{"formula": "LiRh2As", "sg": "Fm-3m", "xc": "PBEsol", "electronic density of states near the Fermi level (within about 0.2 eV) [states/eV per atom]": 0.551, "mean carrier speed at the Fermi energy [10⁵ m/s]": 2.883}
{"formula": "NbFeSb", "sg": "F-43m", "case": "+4.5% uniaxial strain along [001]", "xc": "PET-OMat-S (machine-learned potential)", "energy difference ΔE with respect to the unstrained lattice [meV/atom]": 28.19, "σ (uniaxial, tension positive) [GPa]": 11.11}
{"formula": "molybdenum monocarbide", "sg": "P6_3/mmc", "xc": "r²SCAN", "formation energy [eV/atom]": -0.05, "lab value": "MoC (phase not stated): formation enthalpy = -28.5 kJ/mol (298.15 K)"}
{"formula": "Sn4SSe7", "sg": "C2", "case": "on the lattice of Ge4SSe7", "xc": "LDA", "electron effective mass [m₀]": 0.42}
{"formula": "ordered Hf0.5Ti0.5NbC2", "sg": "C2/m", "case": "-1.5% (100) biaxial strain, out-of-plane dimension fixed", "xc": "PBEsol", "electronic density of states near the Fermi level (within about 0.2 eV) [states/eV per atom]": 0.313, "energy difference ΔE with respect to the unstrained lattice [meV/atom]": 11.47, "mean in-plane stress (negative in compression) [GPa]": -11.16}
{"formula": "ordered Zn1.5Cd0.5Sn0.5Si0.5O4", "sg": "R3m", "xc": "vdW-DF2", "volume per atom [Å³ per atom]": 12.4}
{"formula": "BeZnSeTe", "sg": "P3m1", "xc": "PBEsol", "ρ [g/cm3]": 5.214, "mean nearest-neighbour (NN) spacing [angstrom]": 2.398, "cell parameter a [angstrom]": 3.961, "unit-cell parameter c [angstrom]": 6.587, "mean distance d_avg of the 4 nearest atoms from the Be site [angstrom]": 2.384}
{"formula": "LiScCu2O4", "sg": "P4/mmm", "xc": "WC", "electronic density of states near the Fermi level (within about 0.2 eV) [states/eV per atom]": 0.205}
{"formula": "ordered RbCl0.8I0.2", "sg": "P4/mmm", "case": "under 0.5 GPa pressure", "xc": "MACE-MPA-0 (machine-learned potential)", "remark": "without LO-TO splitting", "highest-frequency Γ mode without LO–TO splitting [cm-1]": 178}
{"formula": "ordered HfSn0.5Si0.5O4", "sg": "I-4m2", "case": "ε_biax = -1.5% in the (001) plane", "xc": "LDA", "energy difference ΔE with respect to the unstrained lattice [meV/atom]": 6.611, "mean in-plane stress (negative in compression) [GPa]": -6.251}
{"formula": "MnFe4Pd11", "sg": "Cm", "xc": "PBE", "ρ [g/cm3]": 10.26, "mean nearest-neighbour (NN) spacing [angstrom]": 2.697, "cell parameter a [angstrom]": 8.723, "b [angstrom]": 3.870, "unit-cell parameter c [angstrom]": 14.01, "lattice parameter β (conventional cell) [deg]": 97.39}
{"formula": "CrFeGa2", "sg": "P4/mmm", "case": "uniaxially strained by +0.8% along [110]", "xc": "PBE", "electronic density of states near the Fermi level (within about 0.4 eV) [states/eV per atom]": 0.736, "largest on-site spin moment [Bohr magnetons]": 2.737, "energy difference ΔE with respect to the unstrained lattice [meV/atom]": 0.392, "σ (uniaxial, tension positive) [GPa]": 1.413}
{"formula": "EuBi3", "sg": "P4/mmm", "case": "+1.5% biaxial strain in the (001) plane, other dimensions held", "xc": "r²SCAN", "electronic density of states near the Fermi level (within about 0.4 eV) [states/eV per atom]": 0.886, "largest on-site spin moment [Bohr magnetons]": 6.901}
{"formula": "Cu2ZnSnSSe3", "sg": "Cm", "xc": "PBEsol", "cell parameter a [angstrom]": 7.882, "b [angstrom]": 7.930, "unit-cell parameter c [angstrom]": 6.840, "ρ [g/cm3]": 5.507, "mean nearest-neighbour (NN) spacing [angstrom]": 2.346, "lattice parameter β (conventional cell) [deg]": 125.1}
{"formula": "ordered Sc0.5In0.5Co3N", "sg": "P4/mmm", "case": "ε_biax = -2% in the (001) plane", "xc": "PET-OMat-S (machine-learned potential)", "volume per atom [Å³ per atom]": 11.1}
{"formula": "W2MoReS8", "sg": "P-6m2", "xc": "LDA", "electronic density of states near the Fermi level (within about 0.4 eV) [states/eV per atom]": 0.254}
{"formula": "InAl2P2As", "sg": "P3m1", "case": "+3.38% [1-100]/[11-20] shear strain", "xc": "PBE", "calculated VBM–CBM gap [eV]": 0.61}
{"formula": "ordered PbS0.5Se0.5", "sg": "P4/mmm", "case": "ε = +2% along [001], all other strain components zero", "xc": "LAK", "calculated direct band gap [eV]": 1.082, "lab value": "unstrained PbS0.5Se0.5 (alloy, Fm-3m): band gap = 0.33 eV (300 K)"}
{"formula": "zinc monoxide", "xc": "AM05", "calculated VBM–CBM gap [eV]": 0.84, "lab value": "band gap = 3.3 eV (298 K)"}
{"formula": "ordered AlP0.5As0.5", "sg": "R3m", "xc": "r²SCAN", "calculated VBM–CBM gap [eV]": 1.74}
{"formula": "ordered PdGe0.5Si0.5", "sg": "P4mm", "xc": "PET-OMat-S (machine-learned potential)", "modulus of rigidity (Hill average) [GPa]": 39.88, "modulus of elasticity (Hill average) [GPa]": 108.8, "ν (Hill average)": 0.364, "longitudinal wave velocity of the polycrystalline aggregate [km s⁻¹]": 4.687, "isotropic aggregate V_S [km s⁻¹]": 2.164, "Debye temperature derived from elastic moduli [K]": 292.4}
{"formula": "Ca2TaSnO6", "sg": "P4/mmm", "case": "under 2.5 GPa pressure", "xc": "PBE", "electronic density of states near the Fermi level (within about 0.2 eV) [states/eV per atom]": 0.242}
{"formula": "Fe6CoPt", "sg": "P4/mmm", "case": "+1% (001) biaxial strain, out-of-plane dimension fixed", "xc": "PBEsol", "remark": "doubtful", "energy difference ΔE with respect to the unstrained lattice [meV/atom]": 2.926}
{"formula": "Pt5InAs", "sg": "P4/mmm", "case": "fixed Pt5InSi cell", "xc": "PET-OMat-S (machine-learned potential)", "remark": "without LO-TO splitting", "highest-frequency Γ mode without LO–TO splitting [cm-1]": 247}
{"formula": "BaAlGaO3F2", "sg": "P-62c", "xc": "PBE+D4", "electron effective mass [m₀]": 0.41}
{"formula": "Sc3TiN4", "sg": "Pm-3m", "xc": "PBE", "electronic density of states near the Fermi level (within about 0.2 eV) [states/eV per atom]": 0.169, "modulus of rigidity (Hill average) [GPa]": 170.5, "modulus of elasticity (Hill average) [GPa]": 405.3, "single-crystal elastic constant C11 [GPa]": 438.8, "single-crystal elastic constant C12 [GPa]": 105.8, "single-crystal elastic constant C44 [GPa]": 173.3}
{"formula": "AlB3N4", "sg": "Imm2", "xc": "GFN1-xTB (tight binding)", "remark": "doubtful: it relaxed to a cell whose proportions differ from the given one's by over 8%", "electron effective mass [m₀]": 1.22}
{"formula": "CdZn2Te3", "sg": "P3m1", "xc": "PBE", "remark": "doubtful", "ε(0)": 12.5}
{"formula": "YGaN2", "sg": "P-4m2", "case": "ε = +1.5% along [001], all other strain components zero", "xc": "HSE06@PBE", "calculated direct band gap [eV]": 2.722}
{"formula": "ordered LuTa0.5Nb0.5O4", "sg": "C2", "xc": "PBE", "mean distance d_avg of the 8 nearest atoms from the Lu site [angstrom]": 2.345}
{"formula": "Ni2AsBr", "sg": "P-4m2", "xc": "WC", "remark": "without LO-TO splitting", "highest-frequency Γ mode without LO–TO splitting [cm-1]": 331}
{"formula": "NiFe", "sg": "Pm-3m", "xc": "WC", "remark": "doubtful: it includes the strain energy of another functional's geometry", "total energy with respect to the CuPt structure type [meV/atom]": 91.82}